- pavonite (AgBi3S5): r²SCAN+rVV10 volume 24.4 Å³ per atom [expt.: volume = 24.46 Å³/atom (diffraction)]
- Ag8In (space group I4/mmm): r2SCAN meta-GGA volume 17.8 Å³ per atom
- DyFe4B (space group P6/mmm): r2SCAN meta-GGA volume 13.0 Å³ per atom
- rocksalt YTe (space group Fm-3m): r²SCAN+rVV10 volume 28.9 Å³ per atom [expt.: volume = 28.57 Å³/atom (diffraction)]